Within r2SCAN, Lu2UO6 (Immm) is found to have a lattice thermal conductivity along a at 300 K by the Boltzmann equation in r2SCAN of 8.14 W/(m K), a lattice thermal conductivity along b at 300 K by the Boltzmann equation in r2SCAN of 8.48 W/(m K), a lattice thermal conductivity along c at 300 K by the Boltzmann equation in r2SCAN of 8.19 W/(m K), a free path beyond which half of the heat is carried at 300 K by the Boltzmann equation in r2SCAN of 24.5 nm, a mean lattice thermal conductivity with one isotope of each element at 300 K by the Boltzmann equation in r2SCAN of 8.27 W/(m K) and a share of the heat-carrying phonons' scattering that is by four-phonon collisions at 300 K by the Boltzmann equation in r2SCAN of 4.9 %.
Li4OsH6 (R-3c) was studied in r2SCAN, where its magnetic moment equals 0.00 μB per atom.
Within r2SCAN, NaPdF3 (Pnma) is found to have a volume of 13.1 Å³ per atom.
SrMgAl (Imma) was studied in r2SCAN, where its phonon-limited resistivity at 300 K along the best direction in r2SCAN, with any correction for spin-orbit coupling equals 19.05 μΩ cm.
K2Si4O9 (P-1) was studied in HSE06, where its calculated least direct gap equals 6.36 eV.
LuPdIn (P-62m) was studied in r2SCAN, where its shear modulus equals 38 GPa and its Young's modulus equals 102 GPa.
Within r2SCAN, Ta6W5Fe (Immm) is found to have a ratio of the second-greatest to the greatest of the three principal plasma energies of 0.88, a share of sunlight that a flat surface absorbs of 35 %, a transmittance of daylight through a film 10 nm thick of 23.3 %, a plasmonic quality −ε1/ε2 at 555 nm of 0.03, a reflectance at 555 nm of 53 % and a contrast of the reflectance between polarisations at 555 nm of 1 points.
LaAuO3 (Pbcm) was studied in r2SCAN, where its volume equals 15.1 Å³ per atom. In the lab, it shows a volume of 15.02 Å³/atom (diffraction).
Within Boltzmann equation in r2SCAN+U, MnSb2O6 (P-31m) (remark: without scattering by spins) is found to have a ratio of the best direction's lattice thermal conductivity to the worst's at 300 K by the Boltzmann equation in r2SCAN+U of 2.08, a lattice thermal conductivity in its worst direction at 300 K by the Boltzmann equation in r2SCAN+U of 6.05 W/(m K), a mean lattice thermal conductivity at 300 K by the Boltzmann equation in r2SCAN+U of 10.39 W/(m K) and a mean lattice thermal conductivity in r2SCAN+U at 300 K in grains of 20 nm of 4.03 W/(m K).
Within r2SCAN, the (021) surface of Mg5Cd6 (Cmmm) is found to have a surface energy of 0.63 J/m².
Al2SbSe4 (P4/nnc) was studied in AMSET without the carriers' screening of phonons (r2SCAN's bands fitted to HSE06's, with spin-orbit coupling), where its mobility of electrons at 900 K by AMSET equals 1 cm²/(V s), its peak power factor with electrons at 900 K by AMSET equals 1.4 μW/(cm K²), its Seebeck coefficient with 10¹⁹ electrons per cm³ at 900 K by AMSET equals -537 μV/K, its peak figure of merit with electrons at 900 K for an assumed lattice equals 0.12, its mobility of electrons at 900 K by AMSET along the second-best axis equals 1 cm²/(V s) and its rate at which polar phonons scatter electrons in the pure crystal at 900 K equals 738.0 per ps.
CdI2-type SiS2 (carriers: electrons, per-atom: 0.05) was studied in r2SCAN, where its superconducting temperature with 0.05 electrons per atom in r2SCAN equals 0.3 K, its superconducting temperature by anisotropic theory with 0.05 electrons per atom in r2SCAN equals 0.3 K, its electron-phonon coupling λ with 0.05 electrons per atom in r2SCAN equals 0.32 and its logarithmic mean energy of the phonons that couple with 0.05 electrons per atom in r2SCAN equals 29.5 meV.
Within r2SCAN, Os3Sn7 (Im-3m) is found to have a width of the hyperbolic range of photon energy of 0.00 eV, a chroma C* of 12, a lightness L* of 67.5, a redness a* of 0.00, a yellowness b* of -12 and a least plasma energy over polarisations of 2.58 eV.
The (101) surface of Ba2CaWO6 (I4/m) was studied in r2SCAN, where its surface energy equals 1.17 J/m².
ν-DyBO3 (gap: HSE06, wavelength: 589, thickness: 500) was studied in r2SCAN with independent particles and HSE06's gap, where absorption reaches 1 per μm (remark: by direct transitions alone, 0.22 eV above the indirect gap), where its photon energy at which absorption reaches 1 per μm equals 7.53 eV.
Within r2SCAN, the (111) surface of Nb13In3 (Fm-3) is found to have a surface energy of 2.06 J/m².
Ag2InGaS4 (I-4) was studied in derived from AMSET without the carriers' screening of phonons (r2SCAN's bands fitted to HSE06's, with spin-orbit coupling), and from the phonons' Boltzmann equation (r2SCAN+rVV10), where its peak figure of merit with holes at 600 K for the lattice scaled from 300 K equals 0.9.
Cu2Ga2TeSe3 (C2) was studied in HSE06, where its calculated least direct gap equals 1.30 eV.
ZrNi3Ge2 (C2/m) was studied in r2SCAN+rVV10, where its density equals 8.33 g/cm³, its energy above competing phases equals 20 meV/atom, its cohesive energy equals 5.37 eV/atom and its states at Fermi level equals 0.50 per eV per atom.
Within HSE06, Ba2UO5 (C2/c) is found to have a volume of 18.1 Å³ per atom.
Within r2SCAN, the (10-11) surface of PbSb2O6-type SrSb2O6 (P-31m) is found to have a surface energy of 0.99 J/m².
Ti2Nb3Mo4 (I4/mmm) was studied in Meep, on r2SCAN, where its contrast of the mask's dense lines equals 90.7 % and its mask's difference in best focus between two pitches equals 14.1 nm.
Mg3TeSe2 (C2/c) was studied in evGW0, where its calculated band gap equals 2.75 eV.
NiMnSb2O6 (C2/c) (temperature: 300, mass of: Sb, mass: 209.0) was studied in Boltzmann equation in r2SCAN+U, with Sb's mass set to 209, where its mean width of the phonons, as a share of their frequency, at 300 K by the Boltzmann equation in r2SCAN+U, with one element's mass changed equals 2.00 %, its share of the lattice thermal conductivity that is tunnelling between modes at 300 K by the Boltzmann equation in r2SCAN+U, with one element's mass changed equals 7.68 %, its share of the heat-carrying phonons' scattering that is by four-phonon collisions at 300 K by the Boltzmann equation in r2SCAN+U, with one element's mass changed equals 3.9 % and its free path beyond which half of the heat is carried at 300 K by the Boltzmann equation in r2SCAN+U, with one element's mass changed equals 37.3 nm.